DFT-r2SCAN run on MoNb4Ta [Cmmm], under uniaxial strain of +1% in the [100] direction finished: a = 3.298 Å, b lattice parameter = 13.79 Å, cell length c = 4.646 Å, ρ_calc = 10.20 g/cm³, nearest-neighbor distance averaged over all atoms = 2.785 Å, minimum first-shell distance around Nb = 2.759 Å
HISS run on GeH3Cl [Cmc21], at 4.5 GPa finished: calculated energy gap = 6.51 eV
PET-OMAD-S (machine-learned potential) run on fcc Y [Fm-3m] finished: ν_VRH = 0.238, longitudinal wave speed c_L in a polycrystal = 3.753 km s⁻¹, shear sound speed (polycrystalline) = 2.200 km s⁻¹, Debye characteristic temperature from elastic data = 231.7 K; vs expt.: Y (P63/mmc): transverse speed of sound = 2.52 km/s; Y (hcp, P63/mmc): Poisson's ratio = 0.265 (production-grade metal); Y (hexagonal, P63/mmc): Debye temperature = 256 K (low-temperature value); Y (α, P63/mmc): longitudinal speed of sound = 4280 m/s, or 4.28 km/s
DFT (LDA) run on Cs2HgSnTe4 [I-42m] finished: enthalpy of formation = -0.59 eV atom⁻¹
DFT-PBEsol run on NTi [P-6m2] (remark: without LO-TO splitting) finished: top zone-centre optical mode = 522 cm⁻¹
DFT (LDA) run on Al3AsP2 [Imm2] finished: bulk elastic modulus = 85 GPa
DFT-PBEsol run on As2CdK2Mg [P-4m2] finished: elastic stiffness coefficient c33 = 42.97 GPa, elastic stiffness coefficient c44 = 14.04 GPa, ν_VRH = 0.237, longitudinal wave speed c_L in a polycrystal = 3.774 km s⁻¹, shear sound speed (polycrystalline) = 2.215 km s⁻¹, Debye characteristic temperature from elastic data = 245.0 K
r²SCAN+D4 run on Cs4CuO2RbTe [P4/mmm], fixed Cs4RbCuO2Se cell finished: calculated energy gap = 1.00 eV
r²SCANh run on fergusonite LaNbO4 [C2/c], -1% biaxial strain in the (010) plane finished: calculated energy gap = 5.14 eV; vs expt.: LaNbO4 (C2/c): optical gap = 4.35 eV (from a fit that allows for excitons, at an unstated temperature, by diffuse reflectance, on a powder)
DFT-PBEsol run on MgO4W [Cmcm] finished: harmonic mean of the directional hole effective masses = 1.423 m_0, polycrystalline shear modulus in the Voigt-Reuss-Hill approximation = 41.16 GPa, Young's modulus (Voigt–Reuss–Hill average) = 101.0 GPa, ν_VRH = 0.227, longitudinal wave speed c_L in a polycrystal = 4.526 km s⁻¹
PET-OMAD-S (machine-learned potential) run on As5Ga3In3Sb [Pmm2] finished: atomic volume = 26.4 A^3/atom
DFT-PBEsol run on Pd3Ti2 [C2/m] finished: λ_e-ph = 0.461, average distance an electron travels between collisions at 300 K = 2.898 nm
DFT-PBEsol run on Ag2CO3 [P21/m], +1.5% shear strain between [001] and [010] finished: strain energy E_s = 0.211 meV atom⁻¹, τ = 0.363 GPa
rMS-RPBEl run on HfScIn [P4/nmm] finished: near-Fermi-level density of states (DOS, window half-width ≈ 0.2 eV) = 0.896 states/eV per atom
BLYP run on PtTa7 [I4/mmm], under uniaxial strain of -1% in the [100] direction finished: atomic volume = 18.3 A^3/atom
PET-OMat-S+D3(BJ) (machine-learned potential) run on InS3Sc [P2_1/m], under uniaxial strain of +0.75% in the [010] direction finished: lowest q = 0 optical phonon frequency ν_opt (minus sign if imaginary) = 29.99 cm⁻¹
SOGGA run on BaCu2Mg [R-3m] finished: enthalpy of formation = 0.02 eV atom⁻¹
WC run on CaPbSe2 [P4/mmm], fixed SrPbSe2 cell finished: calculated direct gap E_g,dir = 0.853 eV
r²SCAN+SOC run on Cu2LaMg2 [I4/mmm], fixed Mg2LaPt2 cell finished: near-Fermi-level density of states (DOS, window half-width ≈ 0.2 eV) = 0.611 states/eV per atom
rev-vdW-DF2 run on O12Tl6W [R-3] finished: calculated direct gap E_g,dir = 0.246 eV
DFT-PBEsol run on HfO6Sc2Sr [P-3m1] finished: atomic volume = 13.4 A^3/atom
DFT-r2SCAN run on Ba2P2O7 [C2/m], on the lattice of Sr2P2O7 (remark: without LO-TO splitting) finished: top zone-centre optical mode = 1138 cm⁻¹
r²SCAN+rVV10 run on Al3Rh [P6_3/mmc] finished: enthalpy of formation = -0.68 eV atom⁻¹
DFT-PBEsol run on Al4AsP3 [R3m] finished: electron band mass = 0.32 m_0
DFT-r2SCAN run on Mg4N6PTa [Cm] (remark: without LO-TO splitting) finished: top zone-centre optical mode = 933 cm⁻¹
AM05 run on Au10MoW [C2/m] finished: near-Fermi-level density of states (DOS, window half-width ≈ 0.4 eV) = 0.807 states/eV per atom, spin polarization around the Fermi energy = -0.53 %, highest spin moment of any atom = 1.610 Bohr magnetons
DFT-HSE06 run on chalcopyrite AlCuSe2, ε_biax = -1% in the (100) plane finished: calculated energy gap = 2.32 eV; vs expt.: unstrained AlCuSe2 (I-42d): band gap = 2.65 eV
DFT-r2SCAN run on AsC2SnZr4 [P-6m2] finished: enthalpy of formation = -1.05 eV atom⁻¹
DFT-r2SCAN run on BCHfZr [P4/mmm] finished: calculated energy gap = 0.00 eV
DFT-HSE06 run on Al4As2GaP3 [I-4m2] finished: calculated energy gap = 2.07 eV
r²SCAN-L run on Ir2MoTa [Cmmm] finished: atomic volume = 15.5 A^3/atom
DFT-HSE06 run on Sr4SeTe3 [Cmmm] finished: ρ_calc = 4.707 g/cm³, nearest-neighbor distance averaged over all atoms = 3.262 Å, a = 9.331 Å, b lattice parameter = 13.19 Å, cell length c = 4.659 Å, average of the 6 shortest interatomic distances from the Sr site = 3.297 Å